Calculated properties

We ran PBE on InAlPSb [No. 160] (+1% uniaxial strain along [11-20]) and found that its atomic volume is 28.4 A^3/atom.
We ran PET-OMat-S+D3(BJ) (machine-learned potential) on Al2SeS [No. 187] and found that its atomic volume is 22.9 A^3/atom.
When Cu3Au-type PdCu3 (-1% biaxial strain in the (001) plane) is calculated with PBEsol, the atomic volume is 12.1 A^3/atom. In experiments on unstrained PdCu3 (Pm-3m), the volume is 12.56 Å³/atom (diffraction).
When AlBN2 [No. 31] is calculated with MACE-MPA-0+D3(BJ) (machine-learned potential), the atomic volume is 8.0 A^3/atom.
We ran PBEsol on In2GaSbAs2 [No. 156] (+0.8% uniaxial strain along [0001]) and found that its atomic volume is 28.6 A^3/atom.
When WMoSe4 [P-6m2] is calculated with rev-vdW-DF2, the atomic volume is 20.6 A^3/atom.
When Ca2Mg4AsBi3 [No. 8] (+1.2% uniaxial strain along [001]) is calculated with MACE-MPA-0 (machine-learned potential), the atomic volume is 29.0 A^3/atom.
When WMoN2 [No. 25] (-2% biaxial strain in the (010) plane) is calculated with PBE, the atomic volume is 10.0 A^3/atom.